[BEEF-vdW] NiIr2Mo3Si3 in P3m1: ΔH_f = 0.07 eV per atom
[optPBE-vdW] TiHf2Zr3Ge2P in Amm2, Amm2 chemical order, 67% hetero-pairs: calculated energy gap = 0.00 eV
[HSE06] Sc2GeTe4 in C2/m: calculated energy gap = 0.79 eV
[PBE0] layered CoLiO2: calculated energy gap = 4.97 eV
[MACE-MPA-0+D3(BJ) (machine-learned potential)] Ca3ScNP2 in Immm (remark: without LO-TO splitting): top zone-centre optical mode = 548 cm^-1
[HSE06] PbCd3SeTe3 in Pmm2: calculated direct band gap = 2.229 eV
[r2SCAN] CuCoLa2Mg in P4/mmm: calculated energy gap = 0.00 eV
[SevenNet-0 (machine-learned potential)] Y4Ge2SeS in R3m: ΔH_f = -1.38 eV per atom
[PBEsol] PbCs2F6 in Fm-3m: electron band mass = 1.10 m₀
[SevenNet-0 (machine-learned potential)] PdGd4O7 in C2/m (remark: without LO-TO splitting): top zone-centre optical mode = 598 cm^-1
[PBEsol+DMFT] β-RuTa: largest screened d-shell local moment in the paramagnetic phase = 0.242 μB, largest instantaneous d-shell moment m_inst = 1.516 μB, mass enhancement factor = 1.182
[PET-OMAD-S+D3(BJ) (machine-learned potential)] tetradymite-type Sb2SeTe2 in R-3m, (11-20)-plane biaxial strain: -2%: elastic strain energy = 5.450 meV per atom, average in-plane stress (σ_xx + σ_yy)/2 (tensile > 0) = -1.691 GPa
[PBEsol] Ca6Cd2N in Fm-3m, -1% biaxial strain in the (111) plane: calculated energy gap = 0.00 eV
[PBEsol] ordered ScP0.2As0.8 in Immm: volume = 19.5 Å3/atom
[MACE-MPA-0 (machine-learned potential)] Ni3La2 in Cmce, uniaxial strain ε = +2% along [001]: volume = 19.5 Å3/atom [experimental value: unstrained Ni3La2 (Cmce): volume 19.68 Å³/atom (diffraction)]
[HSE06] Mo4NiGaS8 in F-43m, on the lattice of Cr4NiGaS8: calculated energy gap = 0.00 eV
[r2SCAN+SOC] AgCu2Sn3S8 in R-3m: calculated energy gap = 0.00 eV
[PET-OMAD-S (machine-learned potential)] SnAl2ZnN4 in Pm: volume = 11.9 Å3/atom
[r2SCAN] PtMg2Sr in Cmcm: 589 nm reflectivity = 59.29 %, index of refraction n for 589 nm light = 1.602, Im(ñ) at 589 nm = 2.995, index of refraction n for 193 nm light = 0.956, Im(ñ) at 193 nm = 1.272
[PET-OMAD-S (machine-learned potential)] AlHf7C2N2 in Pmm2, (001)-plane biaxial strain: +1.5%: elastic strain energy = 8.270 meV per atom, average in-plane stress (σ_xx + σ_yy)/2 (tensile > 0) = 5.681 GPa
[r2SCAN] Sr3AsClBr2 in P4/mmm, (001)-plane biaxial strain: +1%: direction-averaged hole mass m_h (harmonic mean) = 0.426 m₀, elastic strain energy = 1.613 meV per atom, average in-plane stress (σ_xx + σ_yy)/2 (tensile > 0) = 0.848 GPa
[PBEsol] GaMn5 in Cmmm: wavenumber of the lowest-lying optical phonon at the Brillouin zone centre (negative if imaginary) = 180.5 cm^-1
[PBEsol] SnAg3Cu2 in Cmmm (remark: without LO-TO splitting): top zone-centre optical mode = 175 cm^-1
[mBEEF] TiNi4Si5 in P4/mmm: average DOS within approximately ±0.2 eV of the Fermi level = 0.343 states/eV per atom